First-principles data

Within DFT (r2SCAN), Zr$_{3}$AsSe$_{3}$ (P3m1) is found to have a spin polarisation of the current, negative for the minority spin of 0.0 %, a lowest plasma frequency of any direction of 0.31 eV, a highest plasma frequency of any direction of 2.29 eV, a resistivity times mean free path of 33.3 10⁻¹⁶ Ω m², a resistivity times mean free path, along the best axis of 22.5 10⁻¹⁶ Ω m² and a resistivity times mean free path, along the worst axis of 768.1 10⁻¹⁶ Ω m².

Within r²SCAN, averaged at 300 K, NaCuHfSeS$_{2}$ (Cmcm) is found to have a mean hole mass of 0.55 mₑ.

NiBi$_{6}$I (C2/m) was studied in r²SCAN+rVV10, from the Fermi surface, where its mean plasma frequency equals 2.23 eV.

Within DFT (r2SCAN), CaMnCdP$_{2}$ (P3m1) is found to have a calculated least direct gap of 1.30 eV.

MgVPt2 (P4/mmm) was studied in DFT (r2SCAN), where its magnetic moment equals 0.00 μB/atom.

Within r²SCAN+D4, 3R-molybdenum ditelluride is found to have a holes' least distance to the next band, among the states near their edge of 1.02 eV, a hole mass in the lightest direction of 1.29 mₑ, a hole mass in the heaviest direction of 1.77 mₑ, a holes' distance to the next band at their edge of 1.14 eV and a mean hole mass within the layers of 1.29 mₑ.

Within r²SCAN, for the best-conducting or the mean polarisation, Li$_{2}$ZnIn$_{2}$ (R$\bar{3}$m) is found to have an energy of the lowest plasmon for the best-conducting or the mean polarisation of 11.24 eV.

Within hybrid DFT (HSE06), CsBrF$_{4}$ (caesium tetrafluorobromate) (C2/m) is found to have a magnetic moment of 0.00 μB/atom.

Within r²SCAN+rVV10, Ca$_{2}$Sn (dicalcium stannide) (P6$_{3}$/mmc) is found to have a volume of 29.6 Å³/atom.

Within r²SCAN+rVV10, CsCdIBr$_{2}$ (P4/mmm) is found to have a hole mass in the heaviest direction of 1.99 mₑ, a holes' distance to the next band at their edge of 0.03 eV, an electrons' least distance to the next band, among the states near their edge of 4.21 eV, a holes' least distance to the next band, among the states near their edge of 0.00 eV, a distance from the electrons' edge to the other spin's of 0.00 eV and a distance from the holes' edge to the other spin's of 0.00 eV.

BiBr (bismuth monobromide) (C2/m) was studied in rev-vdW-DF2, where its formation energy equals -0.46 eV/atom.

PbBi$_{2}$S$_{4}$ (Imma) was studied in r²SCAN+rVV10, where its electron effective mass equals 0.15 m_e.

Within r²SCAN+rVV10, P$_{4}$S$_{3}$ (phosphorus sesquisulfide) (R3m) is found to have a magnetic moment of 0.00 μB/atom.

LiCu2 (I4/mmm) was studied in phonons alone in PBEsol, at 300 K, where its mean free path of electrons at 300 K equals 22.9 nm.

Li$_{2}$HgSiSe$_{4}$ (I$\bar{4}$2m) was studied in hybrid DFT (HSE06), where its calculated least direct gap equals 2.30 eV, its density equals 4.83 g/cm³ and its energy above competing phases equals -7 meV/atom.

Sc$_{3}$ReC$_{4}$ (Immm) was studied in DFT (PBE), where its formation energy equals -0.43 eV/atom.

Within DFT (r2SCAN), Mn2FeH2 (I4/mmm) is found to have a formation energy of 0.06 eV/atom.

LaNiGe (P$\bar{6}$m2) was studied in DFT (r2SCAN), where its density equals 7.03 g/cm³, its energy above competing phases equals 21 meV/atom, its cohesive energy equals 4.90 eV/atom and its states at Fermi level equals 0.87 per eV per atom.

rock-salt TlBr (Fm-3m) was studied in rev-vdW-DF2, where its calculated band gap equals 2.03 eV. Experimentally, TlBr (cubic, Pm-3m) has a band gap of 2.64 eV (4.2 K).

CdInAlTe$_{4}$ (I$\bar{4}$) was studied in r²SCAN+rVV10 with independent particles and r²SCAN+rVV10's gap, where absorption reaches 1 per μm (remark: by direct transitions alone, 0.13 eV above the indirect gap), where its photon energy at which absorption reaches 1 per μm equals 1.84 eV.

Within DFT (r2SCAN), SrOsSi$_{3}$ (I4mm) is found to have a volume of 18.4 Å³/atom.

Within DFT (r2SCAN), LuZn$_{3}$ (Pnma) is found to have a density of 8.98 g/cm³, an energy above competing phases of -10 meV/atom, a cohesive energy of 2.56 eV/atom and a states at Fermi level of 0.38 per eV per atom.

Ba(ClO4)2 (Fddd) was studied in DFT (r2SCAN), where its formation energy equals -0.71 eV/atom. Experiment gives Ba(ClO4)2 (phase not stated) a formation enthalpy of -806.7 kJ/mol (298 K).

Within DFT (PBEsol), KRu$_{2}$As$_{2}$ (I4/mmm) is found to have a resistivity at 300 K of 19.1 μΩ cm.

Within r²SCAN+rVV10, LiCaP (Pnma) is found to have a density of 2.29 g/cm³, an energy above competing phases of -88 meV/atom and a cohesive energy of 3.67 eV/atom.

Within PET-OMAD, harmonic (on a structure that the potential relaxed and DFT didn't), CaCO$_{3}$ (calcium carbonate) (R32) is found to have a lowest optical phonon at Γ (negative if imaginary) by a learned potential of 93 cm⁻¹, a highest phonon at Γ without the LO shift by a learned potential of 1391 cm⁻¹, a lowest phonon among the waves that double the cell (negative if imaginary) by a learned potential of 18 cm⁻¹, a most imaginary phonon (negative, or 0 if there is none) by a learned potential of 0 cm⁻¹, a top of the phonon spectrum by a learned potential of 1510 cm⁻¹ and a mean phonon frequency by a learned potential of 526 cm⁻¹. Measurements on CaCO3 (Pnma) find a highest zone-centre phonon of 1575 cm⁻¹ (298 K, Raman spectroscopy).

Within DFT (r2SCAN), InP$_{3}$ (indium triphosphide) (R$\bar{3}$m) is found to have a magnetic moment of 0.00 μB/atom.

MnPtO$_{3}$ (R3c) was studied in r²SCAN+rVV10, where its density-of-states mass of the electrons equals 3.34 mₑ, its electron mass in the lightest direction equals 1.01 mₑ, its electron mass in the heaviest direction equals 2.86 mₑ, its electrons' distance to the next band at their edge equals 0.67 eV, its density-of-states mass of the holes equals 15.81 mₑ and its hole mass in the lightest direction equals 5.27 mₑ.

Within r²SCAN+rVV10, ZrNI (zirconium nitride iodide) (C2/c) is found to have a density of 5.20 g/cm³, an energy above competing phases of -127 meV/atom and a cohesive energy of 5.74 eV/atom. In the lab, ZrNI (FeOCl type, Pmmn) shows a density of 5.31 g/cm³ (X-ray density, X-ray powder diffraction).

LuPaPt4 (I4mm) was studied in DFT (r2SCAN), where its resistivity at 300 K equals 12.0 μΩ cm.

TlWSbO6 (Ima2) was studied in hybrid DFT (HSE06), where its calculated band gap equals 4.17 eV.

CdIBr (Pmmn) was studied in r²SCAN+D4, where its density-of-states mass of the electrons equals 0.29 mₑ, its electrons' least distance to the next band, among the states near their edge equals 1.13 eV, its electron mass in the lightest direction equals 0.27 mₑ, its electron mass in the heaviest direction equals 0.32 mₑ, its electrons' distance to the next band at their edge equals 1.33 eV and its density-of-states mass of the holes equals 5.30 mₑ.